DFT results

Formula & Symmetry & Case & Theory & Remark & Formation energy per atom [eV atom⁻¹] & measured \\
\hline
tetragonal Pb2SnTiO6 & P4/mmm & - & revPBE & doubtful: it includes the strain energy of another functional's geometry & -1.62 & - \\
rhombohedral Hg5S3Se2 & R3m & - & DFT (PBEsol) & - & -0.18 & - \\
PbTi2ZrO6 & P4/mmm & - & WC & doubtful: it includes the strain energy of another functional's geometry & -2.67 & - \\
orthorhombic AsTaO4 & Cmmm & - & DFT (PBEsol) & - & -2.02 & - \\
monoclinic Li2TaNbO6 & C2/c & - & DFT (PBE) & doubtful: it includes the strain energy of another functional's geometry & -2.63 & - \\
orthorhombic BaSrMn2O5 & Pmc21 & spins ferromagnetic & revPBE & doubtful: it includes the strain energy of another functional's geometry & -2.03 & - \\
tetragonal ScGa2AlN4 & P-42m & - & DFT (PBEsol) & doubtful: it includes the strain energy of another functional's geometry & -1.04 & - \\
ZnHgSe2 & P-6m2 & - & PBE+D3(BJ) & - & -0.18 & - \\
Cu3AsSe2S2 & Cmm2 & - & PET-MAD-S 1.6 (machine-learned potential) & - & -0.05 & - \\
Fe3TlSe3 & P63/m & spins ferromagnetic & optB86b-vdW & doubtful: it includes the strain energy of another functional's geometry & -0.28 & - \\
orthorhombic Cu2CoAg & Pmmm & - & MACE-MPA-0 (machine-learned potential) & - & 0.22 & - \\
rhombohedral CsMgCl3 & R-3m & - & DFT (PBEsol) & - & -2.02 & - \\
monoclinic HgZnSeTe & P2 & - & MACE-MPA-0 (machine-learned potential) & - & -0.27 & - \\
hexagonal HfSiC2 & P63mc & - & DFT (PBE) & - & -0.03 & - \\
spinel Si3N4 & - & - & TPSS & doubtful: it includes the strain energy of another functional's geometry & -1.07 & formation enthalpy -776 kJ/mol (powder, oxide melt drop solution calorimetry) \\
monoclinic Hf2CN & Cm & - & optB88-vdW & doubtful: it includes the strain energy of another functional's geometry & -1.40 & - \\
orthorhombic Zr2IrRuNi2Si4 & C222 & - & DFT (PBEsol) & doubtful: it includes the strain energy of another functional's geometry & -0.86 & - \\
tetragonal InSb & P4/mmm & - & DFT (PBEsol) & - & 0.05 & InSb (zincblende, F-43m): formation enthalpy -29.3 kJ/mol, or -0.152 eV/atom (298 K) \\
Ta3NbC3Si & Immm & - & DFT (PBE) & - & -0.20 & - \\
rhombohedral AuScSTe & R3m & - & PET-OMAD-S (machine-learned potential) & - & -0.70 & - \\
orthorhombic SrPbSn2O6 & Pmm2 & - & MACE-MPA-0 (machine-learned potential) & - & -1.94 & - \\
rhombohedral BiRuO3 & R3c & - & WC & doubtful: it includes the strain energy of another functional's geometry & -1.06 & - \\
monoclinic Ge3Si3N8 & Pm & - & DFT (PBE) & - & -0.55 & - \\
orthorhombic Au2NiIn & Pmmm & - & DFT (PBEsol) & - & -0.09 & - \\